compound; space group; case; functional; remark; result; experiment
ZrSnSe2Te2; P3m1; -; r²SCAN+rVV10; without LO-TO splitting; top optical phonon 232 cm⁻¹; -
InMoO4F; C2/m; -3% uniaxial strain along [001]; HSE; -; calculated smallest direct gap 5.611 eV; -
Au3Nb; P4/mmm, tetragonal; -; HSE; -; elastic Debye temperature 217.4 K; -
Al3InN4; Pm, monoclinic; +2% isotropic strain within the (010) plane; r²SCAN; -; calculated band gap 2.29 eV; -
Al2FeIr2PtTi2; P-4m2, tetragonal; -; optB88-vdW; -; "density of states within about 0.2 eV of the Fermi level 0.422 states/eV per atom; spin polarisation near the Fermi level -2.41 %; largest spin moment on one atom 0.562 μB"; -
β-lead(IV) oxide; -; uniaxial ε_[100] = +1.5%, ε⊥ = 0; DFT-LDA; without LO-TO splitting; top optical phonon 650 cm⁻¹; unstrained PbO2 (P42/mnm): highest zone-centre phonon 653 cm⁻¹ (Raman)
RuTi5; Cmmm, orthorhombic; uniaxial ε_[100] = +3%, ε⊥ = 0; rev-vdW-DF2; -; density of states within about 0.2 eV of the Fermi level 1.303 states/eV per atom; -
K3RbS2; P-4m2, tetragonal; -; GAM; -; lowest optical phonon at the zone centre (negative if imaginary) 65.30 cm⁻¹; -
ScGaAlN3; Imm2; -2% biaxial strain in the (001) plane; HSE; -; calculated smallest direct gap 3.010 eV; -
BiCaO6SbTi; R3, rhombohedral; -; r²SCAN+D3(BJ)-ATM; -; volume 14.2 Å³ per atom; -
ScPtAs; F-43m; -; sX-LDA; -; volume 18.4 Å³ per atom; -
Ca2Cu2PAs; P-6m2; -0.8% uniaxial strain along [1-100]; r²SCAN; -; lowest optical phonon at the zone centre (negative if imaginary) 90.84 cm⁻¹; -
ZnIn2PbCl6; R3; -; GGA-PBEsol; -; bulk modulus 25 GPa; -
Ge2LaY; Amm2, orthorhombic; -; LAK; -; energy of formation -0.83 eV per atom; -
LiO2RbZn; P3m1, trigonal; -; MACE-MPA-0 (machine-learned potential); -; "shear modulus (Hill average) 36.75 GPa; Young's modulus (Hill average) 93.03 GPa; elastic constant C11 115.9 GPa; elastic constant C12 41.74 GPa; elastic constant C13 34.10 GPa; elastic constant C33 145.0 GPa"; -
Br6Na2PbSr; R3, rhombohedral; -; r²SCAN; -; "density 4.050 g/cm³; mean distance to the nearest neighbour 2.949 Å; lattice constant a 7.566 Å; lattice constant c 20.35 Å; mean distance from the Br site to its 4 nearest neighbours 3.018 Å"; -